Calculated properties

| crystal | space group | case | measured | theory | result |
|---|---|---|---|---|---|
| Ga2SbAs | P3m1, No. 156 | - | GaAs0.5Sb0.5 (alloy, F-43m): band gap 0.81 eV | hybrid DFT (HSE06) | calculated bandgap 0.0 eV |
| CdZnSeTe | P3m1, No. 156 | -1.5% uniaxial strain along [1-100] | - | DFT (PBE) | cell volume per atom 29 Å^3/atom |
| W2Ni2CS | Pmn21, No. 31 | - | - | DFT (PBE) | density of states within about 0.4 eV of the Fermi energy 0.551 states/eV per atom |
| RuNiSi2 | P21, No. 4 | - | - | DFT (r2SCAN) | shortest center-to-vertex distance in the Ni coordination polyhedron 2.347 Å; longest Ni–neighbour distance in the first coordination sphere 2.888 Å |
| K2MnPI | Ima2, No. 46 | no spin | - | DFT (PBE) | cell volume per atom 30 Å^3/atom |
| SrMg | Pm-3m, No. 221 | - | - | SevenNet-l3i5 (machine-learned potential) | arithmetic mean of the Voigt and Reuss shear moduli 9.95 GPa; Hill-averaged Young's modulus 26.00 GPa; elastic modulus C11 29.63 GPa; elastic modulus C12 18.90 GPa; elastic modulus C44 15.02 GPa; isotropic Poisson ratio (VRH) 0.307 |
| La3Si2 | P4/mbm, No. 127 | - | - | SCAN | density of states within about 0.2 eV of the Fermi energy 1.000 states/eV per atom |
| ReSTe | R3m, No. 160 | - | - | r2SCAN+D3(BJ) | density of states within about 0.2 eV of the Fermi energy 0.786 states/eV per atom; average electron speed at the Fermi level 2.907 10⁵ m/s |
| In4Se3S | P3m1, No. 156 | +2% biaxial strain in the (0001) plane, other dimensions held | - | PBE+D3(BJ) | average nearest-neighbor distance 2.651 Å; shortest center-to-vertex distance in the Se coordination polyhedron 2.671 Å; longest Se–neighbour distance in the first coordination sphere 2.674 Å |
| AgNiSb2 | P-3m1, No. 164 | - | - | PET-OMat-S (machine-learned potential) | bulk elastic modulus 81 GPa |
| Mo2WN3 | Cmc21, No. 36 | - | - | DFT (PBEsol) | ρ_calc 11.76 g/cm³; average nearest-neighbor distance 2.153 Å; lattice constant a 2.831 Å; lattice parameter b 14.68 Å; unit-cell parameter c 5.677 Å; average nearest-neighbor distance at the 6-coordinate W site 2.155 Å |
| wurtzite CdS | P63mc | - | shear modulus 15 GPa, Young's modulus 45 GPa, C11 90.7 GPa, C12 54.6 GPa (hexagonal, single crystal, 298 K), C13 46.3 GPa (wurtzite) | DFT (PBEsol) | arithmetic mean of the Voigt and Reuss shear moduli 17.19 GPa; Hill-averaged Young's modulus 47.23 GPa; elastic modulus C11 86.84 GPa; elastic modulus C12 53.75 GPa; elastic modulus C13 46.10 GPa |